crystal; symmetry; case; functional; remark; result; measured
MgSe; #194; -; DFT (r2SCAN); -; enthalpy of formation -1.43 eV per atom; MgSe (rocksalt, Fm-3m): formation enthalpy = -272.3 kJ/mol (298 K)
DyNi4As2; #136; interstitial hydrogen; DFT (r2SCAN); 4f moments left out; "binding energy (BE) of one additional H atom 0.01 eV; partial atomic volume of a single added H atom 3.8 Å³; change in total magnetization of the cell upon insertion of one H atom 0.00 Bohr magnetons"; -
perovskite-type CdVO3; -; -; DFT (r2SCAN); -; "rigidity modulus 88 GPa; Young's modulus of elasticity 233 GPa"; -
Mn11Sb2O14; #166; -; r²SCAN+U; -; "largest atomic magnetic moment 4.27 Bohr magnetons; Js 0.00 T; magnetic energy difference ΔE = E_other − EFM (lowest-energy other order) -95 meV per magnetic atom"; -
Ti3Nb2Ru2; #166; -; DFT (r2SCAN); -; calculated band gap 0.00 eV; -
Rb2BeSe2(011) slab; #72; -; r²SCAN+rVV10; -; specific surface energy 0.33 J/m^2; -
BaGeAs2; #122; -; DFT (r2SCAN); -; "calculated density 5.24 g cm⁻³; formation energy ΔEcp relative to the most competing phases 42 meV/atom; atomisation energy per atom 3.63 eV per atom"; -
BaMgMo6S8; #1; -; r²SCAN+rVV10; -; average volume per atom 19.3 Å³/atom; -
SiB6CP6; R3m; -; r²SCAN+rVV10; -; bulk modulus B 177 GPa; -
ZnBe4S5; #4; -; DFT (r2SCAN); -; calculated band gap 4.25 eV; -
Ta2TeSe3; #194; -; DFT (r2SCAN); -; net magnetic moment μ 0.00 μ_B/atom; -
Ti5CN4; R-3m; (10-110) surface; DFT (r2SCAN); on (1 0 −1 10), N next to Ti, H to N and Ti; "r2SCAN E_act for NH3_ads dissociation 0.96 eV; activation barrier Ea for dissociative adsorption of NH3(g) calculated with the r2SCAN functional 0.26 eV; r2SCAN transition-state energy for NH3 dissociation 0.26 eV"; -
Nb2ReRuAu2; P4mm; -; DFT (r2SCAN); the magnetic order is undecided; "largest atomic magnetic moment 0.32 Bohr magnetons; Js 0.07 T; magnitude of the spin polarisation of the Fermi-level density of states 2 %; magnetic energy difference ΔE = E_other − EFM (lowest-energy other order) 1 meV per magnetic atom"; -
LiAlSiTe2Se2(110) slab; #5; -; r²SCAN+rVV10; may be polar; specific surface energy 0.59 J/m^2; -
LiMgFe4As4; #99; -; DFT (r2SCAN); -; "largest atomic magnetic moment 2.82 Bohr magnetons; Js 0.00 T; magnitude of the spin polarisation of the Fermi-level density of states 0.00 %; magnetic energy difference ΔE = E_other − EFM (lowest-energy other order) -106 meV per magnetic atom"; -
PdSn2; I41/acd; (104) surface; DFT (r2SCAN); -; specific surface energy 0.65 J/m^2; -
Li2Ag11Te2; #147; -; DFT (r2SCAN); -; calculated band gap 0.00 eV; -
Cu2WO4; #36; -; r²SCAN+U; -; average volume per atom 13.1 Å³/atom; Cu2WO4 (P1): volume = 12.58 Å³/atom (diffraction)
CaLuYO4; #62; -; hybrid DFT (HSE06); -; "calculated minimum direct band gap 5.07 eV; calculated band gap including spin-orbit coupling 5.04 eV"; -
AgZn2(AsO4)2; #2; -; DFT (r2SCAN); -; average volume per atom 12.7 Å³/atom; -
Fe5Ge2As2; P42/m; -; DFT (r2SCAN); -; "largest atomic magnetic moment 2.95 Bohr magnetons; Js 0.00 T; magnitude of the spin polarisation of the Fermi-level density of states 0.00 %; magnetic energy difference ΔE = E_other − EFM (lowest-energy other order) -7.2 meV per magnetic atom"; -
YRu2Si2; P4/nmm; -; DFT (r2SCAN); -; "calculated density 6.96 g cm⁻³; atomisation energy per atom 6.04 eV per atom; D(EF) 0.558 per eV per atom"; -
Ca4TiSn3O12; R3c; -; DFT (r2SCAN); -; "calculated density 5.11 g cm⁻³; formation energy ΔEcp relative to the most competing phases 34 meV/atom; atomisation energy per atom 5.55 eV per atom"; -
Ruddlesden–Popper Sr3Sn2O7; #36; carriers: electrons; hybrid DFT (HSE06); -; minimum vertical separation between the two lowest conduction bands near the CBM (HSE06, up to 5 eV) 1.80 eV; -
CaBi6O4(PO4)4(001) slab; #2; against: InP; band alignment (HSE06, as a correction to r²SCAN); about 0.7 eV more on a face of like energy; HSE06 min(CBO, VBO) vs. InP 1.01 eV; -
Na6CrO4(O2)2; #11; -; hybrid DFT (HSE06); -; "calculated minimum direct band gap 1.66 eV; calculated density 2.45 g cm⁻³; formation energy ΔEcp relative to the most competing phases 43 meV/atom"; -
Sr2SnSe3; #12; -; r²SCAN+rVV10; -; "calculated density 4.98 g cm⁻³; formation energy ΔEcp relative to the most competing phases 49 meV/atom; atomisation energy per atom 4.28 eV per atom"; -
La2Tm3Ru2; #2; -; DFT (r2SCAN); -; "calculated density 8.79 g cm⁻³; formation energy ΔEcp relative to the most competing phases 20 meV/atom; D(EF) 0.80 per eV per atom"; -
TiNi8InGa6; P4/mmm; (101) surface; DFT (r2SCAN); on the TiNi4Ga3 side of (101), C next to Ti, H to Ni and Ti; "activation barrier Ea for dissociative adsorption of CH4(g) calculated with the r2SCAN functional 0.60 eV; r2SCAN E_act for CH4_ads dissociation 0.84 eV; r2SCAN transition-state energy for CH4 dissociation 0.60 eV; E_ads(dissociated CH4, adjacent fragments, r2SCAN) 0.06 eV"; -
Zn11BeTe2Se10; #156; -; DFT (r2SCAN); -; enthalpy of formation -0.77 eV per atom; -
RbBr3; Pnma; -; r²SCAN+rVV10; -; average volume per atom 34.0 Å³/atom; -
NbIr5Sn2; #139; -; DFT (r2SCAN); -; net magnetic moment μ 0.00 μ_B/atom; -